Computed values

PBE gives LiScS2 (R-3m, no. 166) (-3% (0001) biaxial strain) a strain energy of 16.35 meV atom⁻¹ and an average in-plane stress (σxx + σyy)/2 (tensile > 0) of -5.060 GPa.
PET-MAD-S 1.6 (machine-learned potential) predicts that ordered ZrTa0.5Nb0.5N2 (Pmm2, no. 25) (-1% (001) biaxial strain) has a strain energy of 3.851 meV atom⁻¹ and an average in-plane stress (σxx + σyy)/2 (tensile > 0) of -5.597 GPa.
MACE-MPA-0 (machine-learned potential) predicts that LiCr2InF8 (I422, no. 97) has a lowest optical phonon frequency at Γ (imaginary shown as negative) of -71.22 cm⁻¹.
GFN1-xTB (tight binding) predicts that ZrWMo2S8 (Pmm2, no. 25) (+1% axial strain in the [100] direction) (remark: doubtful: it relaxed to a cell whose proportions differ from the given one's by over 8%) has an electronic density of states near the Fermi level (within about 0.4 eV) of 0.335 states/eV per atom, a strain energy of 0.754 meV atom⁻¹ and a longitudinal stress in uniaxial tension (+) or compression (−) of 1.196 GPa.
LDA predicts that ordered GeS0.25Se0.25Te0.5 (Pm, no. 6) (-1% (001) biaxial strain) has a mean atomic volume of 24 Å3/atom.
LDA predicts that Al3B5As8 (Pmm2, no. 25) has a hole eff. mass (directional harmonic avg.) of 0.419 m_e.
Experiment gives unstrained C (phase not stated) a band gap of 5.47 eV (indirect). HSE06 predicts that carbon (C) (Fmmm, no. 69) ([100] axis strained by +2%, remaining dimensions unchanged) has a calculated band gap of 0.0 eV.
PET-OMAD-S (machine-learned potential) predicts that In3GaO6 (R3) (-3% biaxial strain in the (0001) plane) has a mean atomic volume of 12 Å3/atom.
PBEsol predicts that ordered Mg0.5Zn0.5Se (P-4m2, no. 115) has a calculated band gap of 1.8 eV.
PBEsol gives ScIn3O6 (R3, no. 146) (-1% axial strain in the [0001] direction) a ⟨ε⊥⟩ of 0.262 %.
PBE gives CuSeS (Pca2_1, no. 29) (+1% (001) biaxial strain) an a-axis lattice constant of 6.066 angstrom, a length of lattice vector b of 6.078 angstrom, a unit cell dimension c of 5.951 angstrom, a mass density of 5.286 g cm⁻³, a mean nearest-neighbour distance of 2.294 angstrom and a shortest Se nearest-neighbour distance of 2.213 angstrom.
PBEsol predicts that Ba3HfTi2O9 (Cm) (-1.5% biaxial strain in the (001) plane) has a longest center-to-vertex distance in the Ba coordination polyhedron of 2.907 angstrom and a strain perpendicular to the (001) plane of 0.851 %.
SevenNet-l3i5 (machine-learned potential) predicts that Ca2SnTiO6 (Pmm2, no. 25) has a lowest optical phonon frequency at Γ (imaginary shown as negative) of 43.55 cm⁻¹.
PBEsol predicts that ordered SrZr0.5Hf0.5O3 (P4mm, no. 99) has a mass density of 6.427 g cm⁻³, a mean nearest-neighbour distance of 2.171 angstrom, an a-axis lattice constant of 4.106 angstrom, a unit cell dimension c of 8.291 angstrom and a mean bond length between the Hf site and its 6 nearest neighbours of 2.058 angstrom.
PET-OMat-S (machine-learned potential) predicts that ordered NiIn0.25Ga0.25Al0.5 (Pmmm, no. 47) has a mean atomic volume of 13 Å3/atom.
In experiments on unstrained SnS (Pnma), the bulk modulus is 38.68 GPa (polycrystal, 97% dense, ultrasonic speeds). SevenNet-l3i5 (machine-learned potential) gives tin monosulfide (SnS) (Fm-3m, no. 225) (lattice parameters set to PbS values) a bulk modulus B of 39 GPa.
PET-OMat-S (machine-learned potential) predicts that KAgBr2 (P-3m1, no. 164) has a mean atomic volume of 30 Å3/atom.
Experimentally, PbTiO3 (P4mm) has a volume of 12.62 Å³/atom (298 K, diffraction). PBEsol+U gives tetragonal PbTiO3 (P4mm) a mean atomic volume of 12 Å3/atom.
PBE gives PrY (R-3m) (remark: not the ground state) an electronic density of states near the Fermi level (within about 0.2 eV) of 3.506 states/eV per atom, an average Fermi velocity of 1.200 10⁵ m/s, a spin polarization near EF of 61.20 % and a largest atomic spin magnetic moment of 2.140 μB.
SevenNet-0 (machine-learned potential) predicts that ferroelectric lithium niobate (initial space group Cc) has a total energy with respect to the C2/m structure of -57.11 meV atom⁻¹.
PET-OMAD-S+D3(BJ) (machine-learned potential) gives ordered Sc0.75In0.25N (R-3m, no. 166) (-3% (0001) biaxial strain) a strain energy of 29.79 meV atom⁻¹ and an average in-plane stress (σxx + σyy)/2 (tensile > 0) of -15.03 GPa.
PBE predicts that TaNb2N3 (R32, no. 155) (-3% (0001) biaxial strain) has a strain energy of 50.20 meV atom⁻¹ and an average in-plane stress (σxx + σyy)/2 (tensile > 0) of -25.36 GPa.
LDA gives a sheet of magnesium oxide (MgO) (remark: doubtful) a highest zone-center phonon frequency of the computed cell of 671.3 cm⁻¹.
PBE predicts that Ge7Si3 (R3m) (remark: without LO-TO splitting) has a top zone-centre optical mode of 454 cm⁻¹.
GFN1-xTB (tight binding) predicts that ordered MoSe0.25S1.75 (Cm, no. 8) (+2.25% (001) biaxial strain) (remark: doubtful: it relaxed to a cell whose proportions differ from the given one's by over 8%) has a mean atomic volume of 18 Å3/atom.
rev-vdW-DF2 predicts that ordered SnW0.5Mo0.5Se4 (Imm2, no. 44) has a calculated band gap of 0.0 eV.
PBE gives AgZn (Pm-3m, no. 221) (lattice parameters set to CuZn values) an electronic density of states near the Fermi level (within about 0.2 eV) of 0.217 states/eV per atom, an average Fermi velocity of 14.68 10⁵ m/s, a VRH shear modulus G of 54.77 GPa, a Hill Young's modulus EH of 153.4 GPa, a second-order elastic constant C11 of 272.7 GPa and a second-order elastic constant C12 of 247.1 GPa.
PBE gives ScCu4In3O8 (C2/m, no. 12) (+1.6% (001) biaxial strain, out-of-plane dimension fixed) a mean nearest-neighbour distance of 1.966 angstrom, a shortest Sc nearest-neighbour distance of 2.156 angstrom and a longest center-to-vertex distance in the Sc coordination polyhedron of 2.177 angstrom.
r2SCAN+rVV10 gives CoCuGeSi (Pmc21) an electronic density of states near the Fermi level (within about 0.2 eV) of 0.292 states/eV per atom.
BLYP predicts that Cs3ScCl6 (Fm-3m, no. 225) (lattice parameters set to Rb3ScCl6 values) (remark: doubtful) has a hole eff. mass (directional harmonic avg.) of 3.443 m_e.
PET-OMAD-S (machine-learned potential) predicts that Pd2InBi (Pmn21) has a bulk modulus B of 105 GPa.
PBE gives Nb3VCN3 (Pmm2, no. 25) (+1% axial strain in the [010] direction) a longest center-to-vertex distance in the Nb coordination polyhedron of 2.262 angstrom and a ⟨ε⊥⟩ of -0.225 %.